First-principles data

BLYP predicts that trirutile cobalt antimonate has a lattice constant a of 4.777 angstrom and a unit cell dimension c of 9.562 angstrom. Experiment gives it a = 4.64, c = 9.25 Å (trirutile).

rVV10 gives cadmium orthostannate (Cd2SnO4) [Pbam] a lattice constant a of 5.670 angstrom, a b of 10.110 angstrom and a unit cell dimension c of 3.256 angstrom. In the lab, it shows a = 5.546, b = 9.888, c = 3.193 Å (diffraction, on the paper's own axes).

r²SCAN+D4 predicts that ZrIrSn [P-62c] has a lattice constant a of 7.328 angstrom and a unit cell dimension c of 7.380 angstrom. Experiment gives ZrIrSn (P-62c) a = 7.321, c = 7.322 Å (single crystal, single-crystal X-ray diffraction).

vdW-DF-cx predicts that cubic perovskite strontium germanate has a lattice constant a of 3.809 angstrom.

r²SCAN+D3 gives InI [Cmcm] a lattice constant a of 4.845 angstrom, a b of 12.699 angstrom and a unit cell dimension c of 4.732 angstrom. Measurements on it find a = 4.75, b = 12.76, c = 4.91 Å (diffraction, on the paper's own axes).

revPBE+D3 gives tetragonal Cr5Si3 a lattice constant a of 8.935 angstrom and a unit cell dimension c of 4.499 angstrom. As measured, it has a = 9.17, c = 4.636 Å (tetragonal, X-ray diffraction).

PBEsol predicts that NbAu2 [P6/mmm] has a lattice constant a of 4.622 angstrom and a unit cell dimension c of 2.728 angstrom. In the lab, it shows a = 4.63, c = 2.73 Å (diffraction).

vdW-DF2 predicts that RuSe2 [Pa-3] has a lattice constant a of 6.226 angstrom. Experiment gives RuSe2 (Pa-3) a = 5.934 Å (diffraction).

HSE06 gives HfAu [P4/nmm] a lattice constant a of 3.488 angstrom and a unit cell dimension c of 6.376 angstrom. Experiment gives HfAu (P4/nmm) a = 3.46 Å (TiCu type (B11)).

OFR2 gives 1T-titanium(IV) sulfide a lattice constant a of 3.392 angstrom and a unit cell dimension c of 5.824 angstrom. As measured, it has a = 3.408, c = 5.701 Å (CdI2 type).

vdW-DF-cx predicts that A-type Pr2O3 [P-3m1] has a lattice constant a of 3.877 angstrom and a unit cell dimension c of 6.010 angstrom. As measured, it has a = 3.85, c = 6 Å (powder X-ray diffraction).

HSE06 gives tetragonal CsAuCl3 perovskite a lattice constant a of 7.639 angstrom and a unit cell dimension c of 11.138 angstrom. Experimentally, CsAuCl3 (I4/mmm) has a = 7.495, c = 10.88 Å (tetragonal distorted perovskite, powder X-ray diffraction).

optB88-vdW gives rock-salt CsH [Fm-3m] a lattice constant a of 6.292 angstrom. In experiments on CsH (Fm-3m), a = 6.388 Å (rocksalt).

vdW-DF-cx gives cerium tritelluride (CeTe3) [Cmcm] a lattice constant a of 4.383 angstrom, a b of 25.014 angstrom and a unit cell dimension c of 4.384 angstrom. When CeTe3 (Cmcm) is measured, b = 26.02 Å (single crystal, X-ray diffraction, on the paper's own axes).

HSE06+D3 predicts that hexagonal MnPtGa [P63/mmc] has a lattice constant a of 4.318 angstrom and a unit cell dimension c of 5.460 angstrom. Experimentally, it has a = 4.328, c = 5.576 Å (diffraction).

optB88-vdW gives greenockite (cadmium sulphide) a lattice constant a of 4.178 angstrom and a unit cell dimension c of 6.811 angstrom. Measurements on it find a = 4.14 Å.

PBEsol predicts that D88 Zr5Si3 has a lattice constant a of 7.936 angstrom and a unit cell dimension c of 5.511 angstrom. As measured, it has a = 7.88 Å (Mn5Si3 type, carbon-stabilised).

revPBE+D3 predicts that Ni2SiO4 [Fd-3m] (remark: D3 may have made this false) has a lattice constant a of 8.088 angstrom. Experiment gives Ni2SiO4 (Fd-3m) a = 8.043 Å (γ (spinel), 296 K, X-ray diffraction).

LDA gives CsLiSO4 [Pnma] a lattice constant a of 8.323 angstrom, a b of 5.340 angstrom and a unit cell dimension c of 9.402 angstrom. In the lab, it shows a = 8.82, b = 5.456, c = 9.456 Å (diffraction, on the paper's own axes).

revTPSS gives scheelite-type zirconium germanate a lattice constant a of 4.899 angstrom and a unit cell dimension c of 10.595 angstrom. As measured, it has a = 4.866, c = 10.55 Å (X-ray diffraction).

LAK gives face-centered cubic aluminum a lattice constant a of 3.982 angstrom. In the lab, it shows a = 4.05 Å (fcc, 298 K, X-ray diffraction).

r2SCAN predicts that molybdenum (Mo) [Im-3m] has a lattice constant a of 3.151 angstrom. Measurements on it find a = 3.147 Å (bcc, 293 K).

r²SCAN+D4 predicts that alpha-Na2B4O7 [P-1] has a lattice constant a of 6.488 angstrom, a b of 8.557 angstrom, a unit cell dimension c of 10.405 angstrom, an α of 93.30 degrees, a β of 94.87 degrees and a unit cell angle ∠(a, b) of 90.50 degrees.

PBEsol predicts that B1 zirconium monocarbide has a lattice constant a of 4.670 angstrom. Experimentally, ZrC (Fm-3m) has a = 4.689 Å (NaCl type).